Sn2GeSiO8 (space group Cmmm) was studied in DFT (r2SCAN), where its theoretical band gap Eg equals 1.79 eV.

Within MACE-MPA-0 (machine-learned potential), Sn2Si3C5 (space group Cm) (-2.4% uniaxial strain along [010]) is found to have a strain energy per atom of 6.547 meV atom⁻¹ and an axial stress under uniaxial loading (tensile positive) of -7.012 GPa.

Within PBE+D3(BJ), WMoS3Se (space group P3m1) (+0.5% biaxial strain in the (0001) plane) is found to have a strain energy per atom of 0.676 meV atom⁻¹ and an average in-plane normal stress (+ tensile, − compressive) of 1.356 GPa.

Within DFT (PBE), Mg2SnSiN4 (space group C2) (+3.6% biaxial strain in the (001) plane) is found to have a directional harmonic mean hole mass ⟨1/mh*⟩⁻¹ of 5.169 m_0, a strain energy per atom of 24.95 meV atom⁻¹ and an average in-plane normal stress (+ tensile, − compressive) of 8.683 GPa.

Within PW91, Ga4PAs3 (space group #7) (under biaxial strain of +1% in the (010) plane) is found to have a volume of 23.5 Å³ per atom.

Mo2S3Se (space group #164) (under biaxial strain of +1% in the (0001) plane) was studied in PBE+D3(BJ), where its me* equals 0.73 m_0.

Within DFT (PBEsol), auricupride (Cu3Au) is found to have a ΔHf of -0.05 eV per atom. In experiments on it, the formation enthalpy is -28.45 kJ/mol (quoted from Orr).

Within MACE-MPA-0+D3(BJ) (machine-learned potential), GaAlP2 (space group #31) is found to have a G_Hill of 41.76 GPa, an aggregate Young's modulus Y (VRH) of 108.9 GPa, a Poisson's ratio (Hill) of 0.304, a hardness (Vickers, empirical estimate) of 6.306 GPa, a vL (polycrystal) of 6.744 km/s and a transverse acoustic velocity vT in polycrystalline form of 3.581 km/s.